Hf4ZrO10 (R-3m); r2SCAN; V/N 11 Å³/atom
BaSrTc2O6 (P63/mmc); HSE06; highest magnetic moment on any atom 1.50 Bohr magnetons; magnetic polarization J 0.00 T
K6TlP3 (P1); r2SCAN+rVV10; formation energy per atom -0.4 eV per atom
scrutinyite-type SnO2; r2SCAN; D_calc 7.03 g/cc; decomposition energy (negative if stable) 17 meV/atom; atomisation energy per atom 4.83 eV per atom; vs expt.: SnO2 (cassiterite, P42/mnm): density = 6.99 g/cm³ (gem-quality mineral); SnO2 (tetragonal, P42/mnm): cohesive energy = 1370 kJ/mol (atomization energy at 0 K)
Ba2Fe2O5 (C2); r2SCAN+rVV10; highest magnetic moment on any atom 3.42 Bohr magnetons; magnetic polarization J 0.00 T; min(E_non-FM) − E_FM -340 meV per magnetic atom; vs expt.: BaFeO2.5 (monoclinic vacancy-ordered perovskite, P21/c): ordered moment = 4.2 μB (for Fe, 300 K, neutron powder diffraction)
CoRuAl2 (Fm-3m); r2SCAN; formation energy per atom -0.6 eV per atom
YHfB8 (Cmmm); r2SCAN; net spin moment 0.0 μB per atom
RbKPb2S3 (Cc); r2SCAN+rVV10; rigidity modulus 7 GPa; Young's modulus 18 GPa